Computed values

zirconium niobium fluoride (ZrNbF$_{6}$) [Fm$\bar{3}$m] | PBE | volume: 18.3 Å³ per atom
Sc2TaNbSe6 [R3], at 1 GPa | PBE | volume: 22.2 Å³ per atom
lead tin titanium oxide (Pb$_{2}$SnTiO$_{6}$) [R3m], +0.8% uniaxial strain along [0001] | PBE | volume: 13.5 Å³ per atom
cesium rubidium zirconium chloride (CsRbZrCl$_{6}$) [F$\bar{4}$3m] | PBE | volume: 33.1 Å³ per atom
cobalt indium chromium oxide (Co$_{2}$InCrO$_{5}$) [P6$_{3}$/mmc] | PBE+U | volume: 12.6 Å³ per atom
Zn2SbI [P-6m2], at 0.5 GPa | rVV10 | volume: 26.4 Å³ per atom
Nb$_{4}$VC$_{2}$N$_{3}$ [P$\bar{6}$m2], -0.75% uniaxial strain along [11-20] | PET-MAD-S 1.6 (machine-learned potential) | volume: 10.7 Å³ per atom
chalcopyrite CuInSe2 [I-42d] | MACE-MPA-0 (machine-learned potential) | volume: 25.4 Å³ per atom; vs lab value: volume = 24.29 Å³/atom (diffraction)